1. LN-type ZnSnO3, +2% (11-20) biaxial strain: DFT-r2SCAN theoretical direct band gap 1.757 eV; vs measured: unstrained ZnSnO3 (R3c): band gap 3.4 eV
2. rhombohedral Ti3S3Se2Te (R3, no. 146), keeping the Hf3S3Se2Te lattice: rVV10 (remark: doubtful: the gap is so narrow that the bands may be crossed or inverted) theoretical direct band gap 0.151 eV
3. monoclinic Ag2ZnSiO4 (Pc, no. 7), ε_[001] = -0.5%, uniaxial: DFT-HSE06 theoretical direct band gap 2.296 eV, strain energy 0.068 meV atom⁻¹, σ (uniaxial, tension positive) -0.336 GPa
4. Cs2H2FCl3 (Fmm2): DFT-HSE06 theoretical direct band gap 6.087 eV
5. hexagonal Cd2ZnS3 (P63mc, no. 186): DFT-HSE06 theoretical direct band gap 2.375 eV
6. Zn2Cd3S2Te3 (Imm2): PBE0-1/3 theoretical direct band gap 2.562 eV
7. rhombohedral Cs2Rb2CdP2 (R-3m, no. 166), keeping the Cs2K2CdP2 lattice: DFT-HSE06 theoretical direct band gap 1.646 eV
8. GaAl3N4 (C2/m), -0.5% biaxial strain in the (001) plane: DFT-HSE06 theoretical direct band gap 5.053 eV; vs measured: Al0.75Ga0.25N (alloy, wurtzite, P63mc): band gap 5.25 eV (film, 300 K, deep-UV photoluminescence)
9. trigonal CaMg2Sb2O8 (P-3, no. 147): DFT-HSE06 theoretical direct band gap 4.244 eV, G_H 22.77 GPa, Hill Young's modulus E_H 61.86 GPa, elastic constant C11 127.0 GPa, elastic constant C12 63.54 GPa, elastic constant C13 43.22 GPa
10. trigonal Th2N2Se (P-3m1, no. 164), ε_[1-100] = -2%, uniaxial: AK13 theoretical direct band gap 2.521 eV
11. BN (Fmm2), -2% biaxial strain in the (010) plane: DD-PBE0 theoretical direct band gap 6.801 eV; vs measured: BN (hexagonal (layered), P63/mmc): smallest direct gap 6.42 eV (film, 300 K, photocurrent excitation spectroscopy)
12. rhombohedral Ra2LaSbO6 (R-3, no. 148): DFT-HSE06 theoretical direct band gap 5.616 eV